First-principles data

According to DFT-HSE06, TaAu (space group Cmme) (pressurized to 10 GPa) has an atomic volume of 16.8 Å3/atom.
At the MACE-MPA-0 (machine-learned potential) level, NiF3 (space group R-3c) (on the lattice of PdF3) (remark: without LO-TO splitting) shows a highest optical phonon frequency at Γ of 356 cm-1.
At the r2SCAN+rVV10 level, MoAlOCl4 (space group C2) (lattice parameters set to MoTlOCl4 values) shows a magnetization M of 0.43 Bohr magnetons per atom.
According to rev-vdW-DF2, Al2NP (space group R3m) has a frequency of the lowest Γ-point optical mode (negative values denote imaginary frequencies) of 150.2 cm-1.
When unstrained BeO (P63mc) is measured, the band gap is 10.6 eV. At the MS0 level, beta-BeO (-2% strain applied along the [110] axis) shows a theoretical Eg^dir of 8.318 eV.
At the DFT-HSE06 level, Zr3TaC (space group Pm-3m) (remark: without LO-TO splitting) shows a highest optical phonon frequency at Γ of 522 cm-1.
According to GW (G0W0 from PBE), TiNb (space group Fd-3m) has a theoretical VBM–CBM gap of 0.00 eV.
According to DFT-r2SCAN, CaAu2AgZn2 (space group P-3m1) has a lattice parameter a of 4.464 Å, a lattice constant c of 6.650 Å, a mass density of 9.732 g/cm3, a mean nearest-neighbor separation of 2.731 Å, a minimum first-shell coordination distance d_min of Ag of 2.866 Å and a maximum first-shell Ag–neighbour separation r_max of 3.325 Å.
At the r2SCAN+D3(BJ) level, Ca2Sb2O7 (space group C2/m) shows a total (electronic + ionic) dielectric constant of 9.3.
At the DFT-PBEsol level, Mg2Cd2Zn2SO5 (space group C2) shows an atomic volume of 14.4 Å3/atom.
At the DFT-PBEsol level, MgAg2SnSe4 (space group I-42m) shows an atomic volume of 26.8 Å3/atom.
According to DFT-HSE06, In2AlBi3 (space group Cm) has an atomic volume of 28.4 Å3/atom.
According to PET-OMAD-S (machine-learned potential), MgCd3S3Se (space group Cm) has an atomic volume of 25.0 Å3/atom.
According to DFT-PBEsol, Heusler Co2MnGa (space group Fm-3m) (+3% strain applied along the [111] axis) has a frequency of the lowest Γ-point optical mode (negative values denote imaginary frequencies) of 211.5 cm-1.
According to DFT-PBEsol, VWMoRu (space group F-43m) has a second-order elastic constant C44 of 117.2 GPa, a VRH Poisson's ratio of 0.316, a speed of sound (longitudinal, polycrystalline) of 5.995 km/s, a speed of sound (shear waves, polycrystal) of 3.112 km/s and a Debye temperature from elastic wave velocities of 426.4 K.
According to DFT-HSE06, MgRhCuIn (space group Pmmm) has a theoretical VBM–CBM gap of 0.00 eV.
In experiments on SrHfN2 (R-3m), a = 3.345, c = 17.678 Å (powder X-ray diffraction). At the DFT-PBEsol level, α-NaFeO2-type SrHfN2 (space group R-3m) shows a lattice parameter a of 3.320 Å, a lattice constant c of 17.58 Å, a mass density of 8.730 g/cm3 and a mean nearest-neighbor separation of 2.335 Å.
At the DFT-HSE06 level, NiPd5Ag2 (space group P2/m) (lattice parameters set to Pd5PtAg2 values) shows a magnetization M of 0.30 Bohr magnetons per atom.
At the BEEF-vdW level, Ta2CrRu (space group P4/mmm) shows a frequency of the lowest Γ-point optical mode (negative values denote imaginary frequencies) of 98.93 cm-1.
According to DFT-r2SCAN, ordered Cd0.2Mg0.8S0.8Se0.2 (space group I-4m2) has a lattice parameter a of 4.080 Å, a lattice constant c of 28.71 Å, a mass density of 2.897 g/cm3, a mean nearest-neighbor separation of 2.476 Å, a minimum first-shell coordination distance d_min of S of 2.453 Å and a maximum first-shell S–neighbour separation r_max of 2.541 Å.
According to DFT-HSE06, ordered TaZr0.5Ti0.5N2 (space group Cmmm) (remark: doubtful: the k-mesh, or the interpolation on it, may be too coarse) has a N(E) within ~0.2 eV of EF of 0.329 states/eV per atom.
According to DFT (LDA), ordered PbS0.25Se0.75 (space group P4/mmm) has a theoretical VBM–CBM gap of 0.00 eV.
In experiments on MgSiN2 (Pna21), the band gap is 5.6 eV (X-ray emission and absorption). At the DFT-HSE06 level, chalcopyrite MgSiN2 shows a theoretical VBM–CBM gap of 4.78 eV.
At the DFT-HSE06 level, Sn2Cd3SSe4 (space group R3m) shows an atomic volume of 24.2 Å3/atom.